Calculated properties

When LuTa3O9 in Pnma is calculated with r2SCAN meta-GGA, the density is 9.608 g/cm³, the mean distance to the nearest neighbour is 1.987 Å, the lattice constant a is 6.365 Å, the lattice constant b is 7.535 Å, the lattice constant c is 12.42 Å and the mean distance from the Lu site to its 9 nearest neighbours is 2.398 Å.

When Li2NaTa3O9 in P-3m1 is calculated with TASK, the hole mass (harmonic mean over directions) is 1.647 m_e.

We ran OFR2 on CrCoFe6 in I4/mmm (remark: doubtful) and found that its density of states within about 0.2 eV of the Fermi level is 0.897 states/eV per atom, its spin polarisation near the Fermi level is -27.01 % and its largest spin moment on one atom is 2.368 μB.

We ran HSE06 hybrid DFT on Rb2AgBiF6 in Fm-3m (on the lattice of Rb2AgYF6) and found that its computed band gap is 4.0 eV.

We ran DFT (PBEsol) on Si3C2 in I-4m2, #119 and found that its formation energy is 0.6 eV/atom.

We ran MACE-MPA-0+D3(BJ) (machine-learned potential) on stibnite (antimony trisulfide) (+0.75% (100) biaxial strain) and found that its energy relative to the unstrained cell is 0.666 meV/atom and its mean in-plane stress, positive in tension is 0.579 GPa.

When nitrogen (N) in C2221, #20 (under 1.5 GPa pressure) is calculated with rev-vdW-DF2, the volume is 17 Å³/atom.

We ran PET-OMat-S (machine-learned potential) on Ga3Co4V in I4/mmm, #139 and found that its volume is 12 Å³/atom.

When Cs4Au2PBi in Amm2, #38 is calculated with r2SCAN meta-GGA, the formation energy is -0.6 eV/atom.

When ScCaNaF6 in P3, #143 is calculated with PET-MAD-S 1.6 (machine-learned potential), the elastic constant C44 is 57.67 GPa, the Poisson's ratio (Hill average) is 0.264, the longitudinal speed of sound in a polycrystal is 6.532 km/s, the transverse speed of sound in a polycrystal is 3.700 km/s and the elastic Debye temperature is 549.1 K.

We ran DFT (PBEsol) on Rh3MoTi4 in P4/mmm, #123 and found that its computed band gap is 0.0 eV.

When cesium hexafluoroiodate(V) (CsIF6) in R-3m, #166 is calculated with HSE06 hybrid DFT, the onset of strong absorption (10 per μm) is 5.202 eV, the reflectance at 589 nm is 5.735 %, the refractive index at 589 nm is 1.630, the extinction coefficient at 589 nm is 0.000, the refractive index at 193 nm is 1.017 and the extinction coefficient at 193 nm is 0.000.

We ran LAK on BSe in Fm-3m (remark: doubtful: it includes the strain energy of another functional's geometry) and found that its energy relative to the R3m structure is 1346 meV/atom.

We ran r2SCAN+rVV10 on SnBrI in Pnma (+1.5% biaxial strain in the (001) plane) and found that its hole mass (harmonic mean over directions) is 0.594 m_e, its energy relative to the unstrained cell is 1.283 meV/atom and its mean in-plane stress, positive in tension is 0.396 GPa.

When MgAl2GeO6 in R3 is calculated with SevenNet-l3i5 (machine-learned potential), the elastic constant C44 is 104.8 GPa, the Poisson's ratio (Hill average) is 0.255, the longitudinal speed of sound in a polycrystal is 8.916 km/s, the transverse speed of sound in a polycrystal is 5.111 km/s and the elastic Debye temperature is 802.8 K.

When Hf3Ge2 in P4/mbm, #127 (under 10 GPa pressure) is calculated with DFT (PBEsol), the density of states within about 0.2 eV of the Fermi level is 0.647 states/eV per atom.

When Al3Ti4 in P6/mmm, #191 (+2% strain applied along the [11-20] axis) is calculated with HSE06 hybrid DFT, the computed band gap is 0.0 eV.

When hafnium triselenide (HfSe3) in P21/m, #11 is calculated with TASK, the computed smallest direct gap is 1.157 eV.

We ran PET-OMat-S (machine-learned potential) on nickel digermanide (NiGe2) in C2/m, #12 (remark: without LO-TO splitting) and found that its highest zone-center phonon frequency is 258 cm-1.

We ran MACE-MPA-0 (machine-learned potential) on In4Ga3As4Sb3 in R3m, #160 (+2% (0001) biaxial strain) and found that its volume is 31 Å³/atom.

We ran rVV10 on C14H12O8S4 in P-1, #2 (+1.2% strain applied along the [100] axis) and found that its volume is 11 Å³/atom. Experiment gives unstrained C14H12O8S4 (P-1) a volume of 11.43 Å³/atom (100 K, diffraction).

When V2Ru in P-3m1 is calculated with r2SCAN meta-GGA, the bulk modulus is 254 GPa.

When Fe2NiB in Pnma is calculated with DFT-LDA, the net magnetic moment is 1.1 μB/atom.

When Ag3Cs2FrSb2 in R-3m, #166 is calculated with BEEF-vdW, the elastic constant C33 is 26.90 GPa, the elastic constant C44 is 7.64 GPa, the Poisson's ratio (Hill average) is 0.308, the longitudinal speed of sound in a polycrystal is 1.999 km/s, the transverse speed of sound in a polycrystal is 1.052 km/s and the elastic Debye temperature is 101.6 K.